[rev-vdW-DF2] MgAl in R-3m: DOS near EF (about ±0.4 eV) = 0.407 states/eV per atom, Voigt–Reuss–Hill shear modulus = 23.71 GPa, Hill Young's modulus EH = 60.91 GPa, c11 = 70.57 GPa, c12 = 28.66 GPa, c13 = 34.15 GPa
[DFT (PBEsol)] InGaTe2 in R-3m, (11-20) surface, 6.4 Å film: work function φ = 4.4 eV
[DFT (PBE)] zinc-blende silicon carbide, neutral Si-site vacancy, C-rich limit, 54-atom supercell (remark: doubtful: it includes the strain energy of another functional's geometry): formation enthalpy = 6.8 eV
[r2SCAN+rVV10] PtRh2Co3 in #1: total magnetic moment per atom = 1.4 μ_B/atom
[DFT (PBE)] B2NP in #156: lattice parameter a = 2.897 Å, c lattice constant = 4.871 Å, crystallographic density Dx = 3.124 g cm⁻³, average nearest-neighbor distance = 1.700 Å, smallest interatomic separation = 1.601 Å
[DFT (PBEsol)] TaTi3Si4 in #47, neutral Ta-site vacancy, supercell size: 32 atoms: DOS near EF (about ±0.4 eV) = 0.611 states/eV per atom
[DFT (PBE)] Ge4SSe2Te in #160, neutral Te self-interstitial, 32-atom simulation cell, with respect to the elemental phases: formation enthalpy = 1.9 eV
[DFT (PBEsol)] Li21AlGa13 in #146: DOS near EF (about ±0.4 eV) = 0.180 states/eV per atom
[DFT (PBEsol)] FePdSi4(11-20) surface in #166, 5.6 Å thick layer: work function φ = 4.9 eV
[DFT (PBEsol)] Ba2Sr2Hf3ZrO12 in P4mm (remark: doubtful: the cell and its end members may not have kept one structure): formation energy referenced to the P4/mmm phases of BaSrHf2O6 and BaSrZr2O6 = 0.090 meV/atom
[DFT (PBE)] SrCo2As2 in I4/mmm, (101) surface, 7.5 Å film: surface energy = 0.8 J/m^2
[HSEsol] Ba2ZrSnO6 in #225: calculated energy gap = 5.3 eV [measured: BaZr0.5Sn0.5O3 (alloy, Pm-3m): band gap = 4.2 eV (UV-vis diffuse reflectance at room temperature)]
[DFT-LDA] iron monoboride(001) surface in #62, 4.0 Å thick layer: DOS near EF (about ±0.2 eV) = 0.380 states/eV per atom, spin polarization near EF = -42.77 %, largest on-site spin moment = 2.483 μB
[PBE+D3] BiSbSeTe2 in #160, two-dimensional structure, 2L: calculated energy gap = 0.4 eV
[DFT (PBEsol)] geikielite (magnesium titanate) in #148, (0001) facet, 18.5 Å thick layer: calculated lowest direct bandgap = 3.602 eV [measured: bulk MgTiO3 (R-3): band gap = 3.7 eV (298 K)]
[r2SCAN+rVV10] LiMg2Ga in Fm-3m, neutral N interstitial, 32-atom cell: DOS near EF (about ±0.4 eV) = 0.191 states/eV per atom
[DFT (PBE)] AuInSn(0001) surface in #166, 15.3 Å thick layer: work function φ = 4.0 eV
[PBEsol+D3(BJ)] Ga2NAs in #156: DOS near EF (about ±0.4 eV) = 0.103 states/eV per atom
[optB88-vdW] ZrTiHf4S12, sheet: EA = 5.8 eV
[PBE+D3(BJ)] WMoS4 in #6, two-dimensional structure, layer count 1: valence band maximum below the vacuum level = 5.8 eV
[DFT (PBEsol)] PdTa2S3Te2Se, two-dimensional structure (remark: doubtful: it includes the strain energy of another functional's geometry): enthalpy of mixing from the two-dimensional end members PdTa2S3Se3 and PdTa2S3Te3 of the same structure type = 2.190 meV/atom
[rSCAN] BaSrH3NO6 in #174: conduction-band effective mass = 2.92 m_e
[DFT (PBEsol)] KMgSb(10-10) surface in #186, 4.2 Å thick layer: surface energy = 0.4 J/m^2
[SevenNet-0 (machine-learned potential)] Hg2SSe in #115, neutral Hg-on-S antisite, 32-atom simulation cell, with respect to the elemental phases: formation enthalpy = 0.6 eV
[BLYP] BiSbP2O10 in P-1: conduction-band effective mass = 1.18 m_e
[PBE+D3] BAlP2(11-20) surface in #160, 7.0 Å thick layer: calculated energy gap = 0.8 eV
[rSCAN] ScGaAl2P4 in #6 (remark: doubtful: it includes the strain energy of another functional's geometry): enthalpy of formation = -0.8 eV atom⁻¹
[DFT (PBE)] Ba4F4I3Cl in #107 (remark: doubtful): harmonic average of the effective mass of holes over crystal directions = 1.323 m_e
[DFT (PBEsol)] β-silicon nitride in #176, Al on the Si site, substitution level 1/12 (remark: doubtful): net μ_spin per cell = 0.360 μB, largest on-site spin moment = 0.113 μB
[DFT (PBE)] GeYSbTe4, As substituting for Te (next to 3 Ge and 3 Sb) in a sheet, 1 in 16 (remark: doubtful): calculated widest DOS gap near the Fermi level EF = 0.722 eV
[r2SCAN meta-GGA] TaNbMo2Co8 in #156, Cr on the Mo site (next to 12 Co, 3 Mo and 1 Ta), substitution level 1/6 (remark: doubtful: it includes the strain energy of another functional's geometry): substitutional energy = 0.3 eV
[DFT (PBEsol)] SnGeO4(001) surface in #14, 9.8 Å thick layer: surface energy = 1.4 J/m^2